{"compound": "sodium contact on AlGaAs2(110)", "method": "DFT-r2SCAN", "interface energy [J/m²]": -0.52}
{"compound": "Ir2HfGa", "space_group": "P4/mmm", "method": "DFT-r2SCAN", "quadrupole coupling size (Hf) [MHz]": 1191, "highest NQR line (Hf) [MHz]": 255}
{"compound": "potassium barium rhodium oxide KBaRhO3", "space_group": "C2/m", "method": "r2SCAN + spin-orbit coupling", "orbital moments (spins along [0 −0.02 1], Rh) [μB]": 0.027}
{"compound": "Cs2AuTaS4", "space_group": "Fddd", "system": "197Au Mössbauer spectrum", "method": "r2SCAN+rVV10", "quadrupole splitting (Au) [mm/s]": -1.47, "field gradient Vzz (Au) [×10²¹ V/m²]": -13.9, "field gradient's asymmetry (Au)": 0.11}
{"compound": "V2CrGa intermetallic", "space_group": "P4/mmm", "method": "DFT-r2SCAN", "remark": "The state that began with all its spins parallel has lost its moments, and lies 36 meV per spin above this order in r2SCAN, which is far less than parallel spins do in the model. So its spins don't follow the model, and none of these values can be relied on", "Curie Weiss temperature [K]": -409}
{"compound": "monoclinic ZrO2", "space_group": "P2_1/c", "system": "pair made of Si substituting for Zr and Cl substituting for O", "method": "DFT-HSE06", "metastable transition level below conduction band (+1/0) [eV]": 0.28}
{"compound": "chalcopyrite AlCuTe2", "system": "after r2SCAN+rVV10 structural relaxation", "lab value": "band gap = 2.06 eV", "method": "G0W0 from r2SCAN, plus r2SCAN's shift by spin-orbit coupling", "theoretical band gap [eV]": 2.24}
{"compound": "Sr6CaHfB6O18", "space_group": "R-3", "system": "Al substituting for Hf, at the defect's most favorable μ limit", "method": "r2SCAN with HSE06 band edges", "remark": "further charges may be stable", "formation energy with Fermi level at valence band top (charge 0) [eV]": 0.50, "formation energy with Fermi level at valence band top (charge -1) [eV]": 2.05}
{"compound": "perovskite VErO3", "method": "DFT-HSE06", "remark": "4f levels left out", "theoretical least direct gap [eV]": 2.44}
{"compound": "Ni3PtZn4 intermetallic", "space_group": "Pmmm", "method": "DFT-r2SCAN", "field gradient Vzz (Pt) [×10²¹ V/m²]": 15.3, "field gradient's asymmetry (Pt)": 0.01}
{"compound": "Ag2IrF6", "space_group": "C2/m", "method": "DFT-r2SCAN", "sizes of spin moments (with spin-orbit coupling, Ir) [μB]": 0.08, "net spin moment (with spin-orbit coupling) [μB per formula unit]": 0.18}
{"compound": "cesium rhodium hydride Cs3Rh2H9", "space_group": "P6_3/mmc", "method": "r2SCAN shifted to the HSE06 gap", "onset of direct absorption at 10 per μm [eV]": 4.20}
{"compound": "Zr3Rh2IrGa3", "space_group": "P-62m", "system": "193Ir Mössbauer spectrum", "method": "DFT-r2SCAN", "quadrupole splitting (Ir) [mm/s]": 4.47, "field gradient Vzz (Ir) [×10²¹ V/m²]": 29.0, "field gradient's asymmetry (Ir)": 0.00}
{"compound": "La3Ir2PdSn3", "space_group": "P-62m", "method": "DFT-r2SCAN", "quadrupole coupling size (Ir) [MHz]": 829, "highest NQR line (Ir) [MHz]": 414, "field gradient Vzz (Pd) [×10²¹ V/m²]": 1.01, "quadrupole coupling size (Pd) [MHz]": 16.1, "highest NQR line (Pd) [MHz]": 4.84}
{"compound": "scheelite HfGeO4", "system": "Nb substituting for Hf, at the defect's most favorable μ limit", "method": "r2SCAN with HSE06 band edges", "formation energy with Fermi level at valence band top (charge +1) [eV]": -2.84, "formation energy with Fermi level at valence band top (charge 0) [eV]": 0.82, "formation energy with Fermi level at valence band top (charge -1) [eV]": 5.98}
{"compound": "ZnCu2SiTe2S2", "space_group": "C2", "system": "vanadium substituting for Zn", "method": "DD-RSH-CAM", "transition level above valence band (+1/0) [eV]": 0.23, "transition level below conduction band (+1/0) [eV]": 1.89}
{"compound": "NiPt2Au intermetallic", "space_group": "R-3m", "method": "r2SCAN + spin-orbit coupling", "orbital moments (spins along c, Ni) [μB]": 0.042, "orbital moments (spins along c, Pt) [μB]": 0.042, "orbital moments (spins along a, Ni) [μB]": -0.001, "orbital moments (spins along a, Pt) [μB]": 0.066, "orbital moments (spins along a, Au) [μB]": 0.002}
{"compound": "barium neodymium cobalt sulfide BaNd2CoS5", "space_group": "I4/mcm", "method": "DFT-r2SCAN", "mean Bader charge (Ba) [e]": 1.54, "mean Bader charge (Nd) [e]": 1.94, "mean Bader charge (Co) [e]": 0.89, "mean Bader charge (S) [e]": -1.26}
{"compound": "perovskite PbCaO3", "method": "r2SCAN + spin-orbit coupling", "remark": "The undoped crystal's own electrons and holes change the coefficient by 10 μV/K or more up to 10¹⁸ per cm³ at 900 K, and the second set's often at heavier doping and lower temperature too. Those values hang on the gap, and on giving electrons and holes the same relaxation time. r2SCAN usually makes a gap too narrow. HSE06 gives these bands a gap of 1.70 eV", "undoped Seebeck coefficient with scattering by density of states (600 K) [μV/K]": -1010}
{"compound": "Hf2VIr3", "space_group": "R-3m", "system": "193Ir Mössbauer spectrum", "method": "DFT-r2SCAN", "quadrupole splitting (Ir) [mm/s]": -3.14, "field gradient Vzz (Ir) [×10²¹ V/m²]": -19.8, "field gradient's asymmetry (Ir)": 0.42}
{"compound": "Ti3FeAs2", "space_group": "P-4m2", "method": "r2SCAN + spin-orbit coupling", "orbital moments (spins along c, Fe) [μB]": 0.043, "orbital moments (spins along a, Fe) [μB]": 0.046}
{"compound": "hexagonal nickel antimonide (10-10) on trigonal germanium dioxide (10-10)", "method": "r2SCAN+rVV10", "remark": "this method failed a lab check: work of separation", "work of separation [J/m²]": 0.45}
{"compound": "Cs4AgAuF", "space_group": "P21/m", "method": "DFT-r2SCAN", "field gradient Vzz (Au) [×10²¹ V/m²]": -3.80, "field gradient's asymmetry (Au)": 0.68, "quadrupole coupling size (Au) [MHz]": 50.2, "highest NQR line (Au) [MHz]": 27.0}
{"compound": "zirconium chloride ZrCl3", "space_group": "P6_3/mcm", "lab value": "ZrCl3 (C2/m): volume = 40.84 Å³/atom (diffraction)", "method": "DFT-r2SCAN", "volume [Å³/atom]": 28.4}
{"compound": "orthorhombic lead bromide (100) deposited on CaFe2O4-type strontium indate (001)", "method": "r2SCAN+rVV10 with HSE06 band edges", "conduction offset (film less substrate) [eV]": -0.04}
{"compound": "Y2P4O13", "space_group": "C2221", "method": "DFT-r2SCAN", "rms displacement at 298 K (O, a) [Å]": 0.117, "rms displacement at 298 K (O, b) [Å]": 0.112, "rms displacement at 298 K (O, c) [Å]": 0.106}
{"compound": "NpNCl", "space_group": "R-3m", "method": "DFT-HSE06", "theoretical least direct gap [eV]": 1.40}
{"compound": "Al3Sr3Ge2SbO14", "space_group": "P321", "system": "vacant Sr site", "method": "DFT-HSE06", "remark": "further charges may be stable", "transition level above valence band (+2/0) [eV]": 0.84, "transition level below conduction band (+2/0) [eV]": 4.62}
{"compound": "manganese palladium germanide Mn5Pd6Ge", "space_group": "C2/m", "method": "r2SCAN + spin-orbit coupling", "magnetic anisotropy constant [MJ/m³]": 0.069, "magnetic anisotropy energy [meV per magnetic atom]": 0.015, "magnetic anisotropy field [T]": 0.62, "magnetic hardness parameter": 1.05, "bound on the energy product [kJ/m³]": 15}
{"compound": "MnPt4Al3 intermetallic", "space_group": "R-3m", "method": "r2SCAN + spin-orbit coupling", "magnetic anisotropy constant [MJ/m³]": -0.52, "magnetic anisotropy energy [meV per magnetic atom]": -0.38}
{"compound": "Cr5Ir intermetallic", "space_group": "P4/mmm", "method": "DFT-r2SCAN", "field gradient Vzz (Ir) [×10²¹ V/m²]": -0.90, "field gradient's asymmetry (Ir)": 0.00, "quadrupole coupling size (Ir) [MHz]": 17.7, "highest NQR line (Ir) [MHz]": 8.85}
{"compound": "mercury uranium selenide Hg2USe2", "space_group": "C2/m", "method": "r2SCAN+rVV10", "field gradient Vzz (Hg) [×10²¹ V/m²]": 4.50, "field gradient's asymmetry (Hg)": 0.06, "quadrupole coupling size (Hg) [MHz]": 42.1, "highest NQR line (Hg) [MHz]": 21.1}